Computed values

TM run on NbNi7 (Fm-3m, no. 225) (remark: doubtful) finished: E_form = -0.1 eV atom⁻¹
DFT-HSE06 run on Sr3Pb5O8 (Cm, no. 8) finished: E_form = -1.7 eV atom⁻¹
r2SCAN+rVV10 run on corundum-type divanadium trioxide (R-3c, no. 167), (11-20) plane strained biaxially by +1% finished: atomic volume = 10 Å³/atom; vs experimental value: unstrained V2O3 (R-3c): volume = 9.91 Å³/atom (diffraction)
DFT-HSE06 run on YAuOS (Cmme, no. 67) finished: atomic volume = 18 Å³/atom
DFT-PBEsol run on Tl2LiTiCl6 (P-3m1) finished: net spin moment = 0.1 Bohr magnetons per atom
DFT-r2SCAN run on MgCd3Zn2S6 (Cm) finished: conduction-band effective mass = 0.19 mₑ
PET-OMat-S (machine-learned potential) run on ScTaZr6 (P-6m2, no. 187) finished: bulk modulus B0 = 93 GPa
PET-MAD-S 1.6 (machine-learned potential) run on Ni9BiSb2O3 (P-3m1), +3.6% shear strain between [0001] and [1-100] finished: strain energy = 1.461 meV atom⁻¹, shear stress = 0.992 GPa
EAM (force field) run on Fe4Co3Ni (I4/mmm, no. 139) finished: atomic volume = 11 Å³/atom
PBEsol+D3(BJ) run on C5N4 (R3c, no. 161), (11-20) plane strained biaxially by +1% (remark: doubtful) finished: conduction-band effective mass = 2.88 mₑ
DFT-PBEsol run on orthorhombic yttrium monoaluminate, (100) plane strained biaxially by +3% finished: harmonic average of the effective mass of holes over crystal directions = 0.994 mₑ, strain energy = 20.25 meV atom⁻¹, average in-plane normal stress (+ tensile, − compressive) = 10.45 GPa
DFT-PBEsol run on Cr2FePtNi2 (P4mm) finished: density = 11.24 g/cc, ⟨dNN⟩ = 2.495 angstrom, lattice constant a = 2.543 angstrom, unit-cell parameter c = 10.79 angstrom, average Cr-site bond length (12 nearest neighbors) = 2.530 angstrom